First-principles data

## ilmenite-type ZnSnO3 (space group R-3)
vdW-DF-C09 results
calculated E_gap: 1.61 eV
observed: band gap 3.7 eV (powder, optical absorption)

## NiCu8 (space group I4/mmm, tetragonal)
DFT-PBEsol results
average DOS within approximately ±0.2 eV of the Fermi level: 0.323 states/eV per atom
G_VRH: 67.14 GPa
Young's modulus (Voigt–Reuss–Hill average): 178.7 GPa
single-crystal elastic constant C11: 287.2 GPa
single-crystal elastic constant C12: 88.34 GPa
single-crystal elastic constant C13: 152.3 GPa

## TlCuS (space group P4/nmm, tetragonal), sheet, 1-layer slab
evGW0@r2SCAN results
calculated E_gap: 1.41 eV

## IrRh2In3(010) slab (space group Cmmm, orthorhombic), t_film = 13.1 Å
DFT-PBEsol results
E_vac − EF: 4.73 eV

## SrMnGe(100) slab (space group P4/nmm, tetragonal), t_film = 7.9 Å
DFT-PBEsol results
surface energy: 0.92 J m⁻²

## Pb4SnSe5 (space group C2/m)
N12 results
remark: doubtful: the gap is so narrow that the bands may be inverted
hole effective mass (harmonic mean over directions): 0.103 m0

## ordered ReS0.5Se0.5Te (space group P-1, triclinic)
r2SCAN+D3(BJ) results
remark: doubtful
average electron effective mass: 1.36 m0

## Ti3V(110) slab (space group Cmcm, orthorhombic), t_film = 10.8 Å
DFT-PBEsol results
E_vac − EF: 3.41 eV

## TaV5C6 (space group C2/m, monoclinic)
HSEsol results
average DOS within approximately ±0.4 eV of the Fermi level: 0.402 states/eV per atom

## CsPdBr3(110) slab (space group C2/c, monoclinic), t_film = 6.3 Å
DFT-HSE06 results
IP: 6.00 eV

## zinc silicate-V (space group Imma, orthorhombic), point defect Cu_Si, 1 in every 4 substituted
DFT-PBEsol results
substitutional energy: 8.55 eV

## CaAl2Se4 (space group Cccm, orthorhombic), neutral point defect Al_i, supercell size: 28 atoms
SCAN+rVV10 results
calculated largest eigenvalue gap in the neighborhood of the Fermi level: 1.707 eV
calculated ε(lowest unoccupied) − ε(highest occupied): 0.000 eV